Compound; Space group; Case; Method; Remark; Result; experiment
Bi2InS4; R-3m; -; r2SCAN+rVV10; -; formation energy -0.43 eV atom⁻¹; -
tetragonal Cu₆TaNbTe₈; P-4m2, no. 115; -; HSE06; -; calculated band gap with SOC 1.50 eV; -
Ca5ZnO6; C2/m; -; r²SCAN; -; "crystal elongation from the Wulff construction 1.01; ECS flatness 1.001; Wulff area fraction of the main facet family 67 %; Wulff-shape surface energy Σγ_hkl A_hkl/ΣA_hkl 0.74 J m-2; formation energy ΔE_f for a 5 nm crystallite -2.807 eV atom⁻¹; ECS sphericity 0.81"; -
V2O5; Pnma; -; r2SCAN+D4; -; formation energy -2.49 eV atom⁻¹; V2O5 (orthorhombic, Pmmn): formation enthalpy -1551 kJ/mol (298 K)
eta2-CuAl(010); C2/m, no. 12; -; PBEsol; -; work function φ 4.72 eV; -
orthorhombic MgHg₂S₃; Imm2, no. 44; start: r²SCAN; G₀W₀@r2SCAN; -; "G0W0-corrected r2SCAN minimum direct band gap 1.73 eV; energy of the minimum direct gap above E_g in r²SCAN-based G₀W₀ 0.00 eV"; -
triclinic Nb₄₈InSi₁₅; P1, no. 1; -; r²SCAN; -; magnetization M 0.00 Bohr magnetons per atom; -
chalcopyrite ZnGeP₂; I-42d, no. 122; Fe incorporated on the Ge sublattice; the study of a defect (r2SCAN, along one configuration coordinate); -; FWHM of the defect emission band at room temperature 0.15 eV; -
monoclinic Bi₃AsTe₆; Cm, no. 8; -; HSE06; without spin-orbit coupling; calculated bandgap energy 0.76 eV; -
monoclinic TiSn₇O₁₆; C2, no. 5; -; r2SCANh; -; formation energy -2.03 eV atom⁻¹; -
rhombohedral ScTiNi₂Sn₂; R3m, no. 160; -; r2SCAN+rVV10; -; magnetization M 0.00 Bohr magnetons per atom; -
orthorhombic LiAg₃O₂; Ibam, no. 72; -; HSE06; -; mean atomic volume 14.3 Å^3/atom; volume 14.10 Å³/atom (diffraction)